Calculated properties

formula & symmetry & system & theory & remark & result & measured \\
\hline
trigonal RuCoCu₂Al₆ & P3m1, #156 & - & SevenNet-0 (machine-learned potential) & - & bulk modulus 121 GPa & - \\
tetragonal Ba₂MnSO₆ & P4/mmm, #123 & - & DFT-HSE06 & not the ground state & formation energy per atom -1.74 eV atom⁻¹ & - \\
monoclinic Pd₃AuZn & C2/c, #15 & - & optPBE-vdW & - & D(E) averaged from about 0.2 eV below to about 0.2 eV above EF 0.434 states/eV per atom & - \\
orthorhombic Ta₅CoRu₅Pt & Imm2, #44 & - & DFT-r2SCAN & - & crystal density 15.13 g/cm3; average nearest-neighbor distance ⟨dNN⟩ 2.622 angstrom; length of lattice vector a 4.275 angstrom; cell length b 12.78 angstrom; cell parameter along the c axis 6.685 angstrom; average distance from the Ta site to the atoms in its nearest-neighbour shell 2.750 angstrom & - \\
hexagonal Co₇Pd & P6̄m2, #187 & under biaxial strain of -0.5% in the (101̄0) plane & PBEsol+DMFT & - & largest screened d-shell local moment in the paramagnetic phase 0.877 μ_B; max. instantaneous d moment 1.647 μ_B; mass enhancement factor 2.303 & - \\
IrAgCoCu & P3m1 & - & DFT-PBEsol & - & D(E) averaged from about 0.2 eV below to about 0.2 eV above EF 0.958 states/eV per atom; avg. Fermi velocity vF 3.181 10⁵ m/s; electron spin polarization in an energy window around EF -25.26 %; maximum site-projected spin moment 1.783 μ_B & - \\
Y2Ag2HfZrS8 & C2/m & - & MACE-MPA-0 (machine-learned potential) & - & bulk modulus 60 GPa & - \\
VO2 & P21/c & - & MACE-MPA-0 (machine-learned potential) & - & cell volume per atom 9.7 A^3/atom & volume = 9.84 Å³/atom (diffraction) \\
SrCa4MgSe6 & C2/m & - & DFT-r2SCAN & - & computed minimum direct energy gap 3.275 eV & - \\
monoclinic Ga₇AlAs₂Sb₆ & Pm, #6 & - & DFT-r2SCAN & - & formation energy per atom -0.27 eV atom⁻¹ & - \\
orthorhombic Pd₂Ag₂Sn₃ & Amm2, #38 & - & DFT-PBEsol & - & crystal density 9.280 g/cm3; average nearest-neighbor distance ⟨dNN⟩ 2.764 angstrom; length of lattice vector a 4.046 angstrom; cell length b 4.042 angstrom; cell parameter along the c axis 17.17 angstrom; mean bond length between the Pd site and its 10 nearest neighbours 2.817 angstrom & - \\
rhombohedral Pd₃GeSe₅ & R3, #146 & - & LAK & doubtful: it includes the strain energy of another functional's geometry & formation energy per atom -0.13 eV atom⁻¹ & - \\
tetragonal B₄NPAs₂ & P4̄m2, #115 & - & DFT-HSE06 & - & computed band gap 1.22 eV & - \\
monoclinic LuHfZr₂N₄ & P2/m, #10 & - & DFT-r2SCAN & - & formation energy per atom -1.98 eV atom⁻¹ & - \\
WAu4 & R-3m & - & DFT-HSE06 & - & formation energy per atom 0.24 eV atom⁻¹ & - \\
monoclinic Ag₂ZnSnS₃Te & Cm, #8 & ordered, space group Cm, 100% unlike pairs & PET-OMat-S (machine-learned potential) & - & cell volume per atom 25.5 A^3/atom & - \\
hexagonal ZrNbC₂ & P6̄m2, #187 & under an applied pressure of 5 GPa & DFT-r2SCAN & - & D(E) averaged from about 0.2 eV below to about 0.2 eV above EF 0.492 states/eV per atom; avg. Fermi velocity vF 4.542 10⁵ m/s & - \\
BaCu2O2 & I41/amd & -1% uniaxial strain along [100] & optB88-vdW & - & hole effective mass mh* harmonically averaged over directions 0.928 m0 & - \\
cubic MnCo₂Al & Fm3̄m, #225 & - & PBEsol+SOC & - & D(E) averaged from about 0.2 eV below to about 0.2 eV above EF 0.522 states/eV per atom; maximum site-projected spin moment 2.607 μ_B; maximum absolute local orbital moment 0.014 μ_B & - \\
C14H18Br2At2N2 & P-1 & - & DFT-r2SCAN & - & computed minimum direct energy gap 2.691 eV & - \\
tetragonal ZrNiCuSi₂ & I4̄m2, #119 & - & DFT-HSE06 & - & lowest optical-branch frequency at the BZ center (negative for an imaginary mode) 164.9 1/cm & - \\
rhombohedral HfTaC₂ & R3̄m, #166 & - & DFT (LDA) & - & D(E) averaged from about 0.2 eV below to about 0.2 eV above EF 0.287 states/eV per atom; avg. Fermi velocity vF 7.254 10⁵ m/s & - \\
orthorhombic LaNi & Cmcm, #63 & under biaxial strain of -1% in the (001) plane & DFT-r2SCAN & - & length of lattice vector a 3.784 angstrom; cell length b 10.89 angstrom; cell parameter along the c axis 4.379 angstrom; crystal density 7.270 g/cm3; average nearest-neighbor distance ⟨dNN⟩ 2.832 angstrom; minimum first-shell distance around La 2.944 angstrom & LaNi (Cmcm): a = 3.907, b = 10.81, c = 4.396 Å (on the paper's own axes) \\
orthorhombic Co₇Ni₅ & Pmm2, #25 & ε_[001] = +2%, uniaxial & HISS & - & net spin moment 1.60 μ_B/atom & - \\